First-principles data

SeAt (space group P-1, No. 2) / r2SCAN+D3(BJ) (remark: without LO-TO splitting) / highest optical phonon frequency at Γ 251 cm⁻¹
full-Heusler TiRu2Ge / r2SCAN / modulus of rigidity (Hill average) 131.8 GPa / modulus of elasticity (Hill average) 336.2 GPa / C11 442.5 GPa / C12 153.0 GPa / C44 123.8 GPa / Poisson's ratio (Hill) 0.275
TiAgCu4 (space group F-43m) / PBEsol (remark: without LO-TO splitting) / highest optical phonon frequency at Γ 367 cm⁻¹
Al6PAs2Sb3 (space group P3m1, No. 156), under biaxial strain of +0.75% in the (0001) plane / PBEsol (remark: without LO-TO splitting) / highest optical phonon frequency at Γ 414 cm⁻¹
L12 FePd3, pressure: 10 GPa / HSE06 / theoretical electronic band gap 0.00 eV [lab value: FePd3 (Pm-3m) at ambient pressure: band gap = 0 eV (a metal, no gap)]
Pt2AgGa2 (space group P-3m1) / WC / electronic density of states near the Fermi level (within about 0.2 eV) 0.341 states/eV per atom
CdCN2 (space group I-42d, No. 122), under biaxial strain of -0.75% in the (100) plane / PBEsol / strain-induced change in total energy 0.361 meV atom⁻¹ / average in-plane stress (tensile positive) -0.461 GPa
Ba2Sc2Si2O (space group I4/mmm, No. 139) / PBEsol / modulus of rigidity (Hill average) 33.36 GPa / modulus of elasticity (Hill average) 79.49 GPa / C11 120.4 GPa / C12 43.66 GPa / C13 12.66 GPa / C33 52.44 GPa
Ga3Al2PSb4 (space group R3m, No. 160) / HSE06 / volume per atom 27.4 Å³ per atom
InGaO3 (space group Cmc2_1, No. 36), +1.5% [100] uniaxial strain / r2SCAN+D3(BJ) / a-axis length 3.308 Å / lattice parameter b 14.53 Å / c-axis length 5.119 Å / calculated density 6.278 g/cm^3 / avg. NN distance rNN 1.913 Å / shortest Ga–X distance (X in the first shell) 1.809 Å
GaBr2I (space group P-1, No. 2) / r2SCAN+D3(BJ) (remark: without LO-TO splitting) / highest optical phonon frequency at Γ 316 cm⁻¹
Ca2SiF8 (space group C2/m, No. 12) / PBEsol / ΔHf -3.62 eV/atom
ZnSiN2 (space group P3m1) / PET-MAD-S 1.6 (machine-learned potential) / lowest q = 0 optical phonon frequency ν_opt (minus sign if imaginary) 180.2 cm⁻¹
MgZn5S4Se2 (space group P3m1) / r2SCAN / ΔHf -1.02 eV/atom
Zn5SeTe4 (space group I-4, No. 82) / LDA / hole eff. mass (directional harmonic avg.) 0.175 m0
TaWPd2 (space group P4mm, No. 99) / PBEsol (remark: without LO-TO splitting) / highest optical phonon frequency at Γ 189 cm⁻¹
Ti2Au3Ag (space group P4mm, No. 99), fixed Sc2Au3Ag cell / PBEsol / net spin moment 0.13 μB/atom
RbZnP (space group P4/nmm, No. 129) / WC / theoretical lowest direct band-gap energy E_dir 0.354 eV
Ga4NAs3 (space group Pmm2), on the lattice of Ga4NP3 / HSE06 / electronic density of states near the Fermi level (within about 0.2 eV) 0.014 states/eV per atom
KGaSnS4 (space group I-4), -1.5% biaxial strain in the (001) plane / PBEsol / strain-induced change in total energy 1.544 meV atom⁻¹ / average in-plane stress (tensile positive) -0.591 GPa
SrLuAgSe3 (space group Cmcm, No. 63) / PBEsol / theoretical lowest direct band-gap energy E_dir 1.510 eV
Zr2N2O (space group I4/mmm, No. 139), under biaxial strain of +1.6% in the (001) plane / HSE06 / theoretical electronic band gap 2.49 eV
CaTlAlS4 (space group Cmcm, No. 63) / mTASK / theoretical lowest direct band-gap energy E_dir 1.784 eV
ZrTa2VSi2 (space group Cm, No. 8) / PBEsol / intrinsic resistivity at 300 K 42.8 uOhm cm
B2PSb (space group R3m) / rSCAN / theoretical lowest direct band-gap energy E_dir 1.185 eV
Zn2Al2S2Se3 (space group P-3m1, No. 164) / MGGAC / hole eff. mass (directional harmonic avg.) 0.606 m0
Mg4HgTe5 (space group R3m, No. 160) / r2SCAN+D3(BJ)-ATM / electron effective mass m* 0.13 m0
B2 CoGa (space group Pm-3m) / HSE06 / volume per atom 11.4 Å³ per atom [lab value: volume = 11.92 Å³/atom (diffraction)]
Mg3Ir2RhAl3 (space group P-62m, No. 189) / r2SCAN / intrinsic resistivity at 300 K 16.1 uOhm cm
Cd5S3Se2 (space group I-4m2, No. 119) / PBEsol (remark: without LO-TO splitting) / highest optical phonon frequency at Γ 278 cm⁻¹
RbBaCO3F (space group P-6m2, No. 187) / r2SCAN+D3(BJ) (remark: without LO-TO splitting) / highest optical phonon frequency at Γ 1416 cm⁻¹
L12 PdCu3 (space group Pm-3m) / PBEsol / electron-phonon interaction constant lambda 0.115 / electronic mean free path ℓ at room temperature 32.57 nm